Simulation summary

tetragonal ScY2AlN4 in I-4
functional: M06-HF
theoretical band gap: 8.5 eV

orthorhombic Hf2TaIrO8 in Cmm2
functional: DFT-HSE06
theoretical band gap: 2.3 eV

monoclinic Ta5Ru in C2/m, +3% strain along the [010] axis, no transverse cell relaxation
functional: DFT-HSE06
theoretical band gap: 0.0 eV

monoclinic Ba2BiTaO6, (100)-plane biaxial strain: +2%
functional: GLLB-SC
theoretical band gap: 4.3 eV
measured: Ba2BiTaO6 (R-3): band gap 3.2 eV (film, 40 nm, optical absorption)

cubic Cu3N in Pm-3m, (110)-plane biaxial strain: +1.6%
functional: DFT-HSE06
theoretical band gap: 0.9 eV
measured: unstrained Cu3N (Pm-3m): band gap 1.75 eV

trigonal TiAs2O6Cl2 in P-3
functional: HSE06+D3(BJ)
theoretical band gap: 5.0 eV

GaAl3N3As in Pm
functional: DFT-HSE06
theoretical band gap: 0.0 eV

tetragonal AgZn3 in I4/mmm
functional: HSE03+SOC
theoretical band gap: 0.0 eV
measured: Ag0.25Zn0.75 (alloy, P63/mmc): band gap 0 eV (a metal, no gap)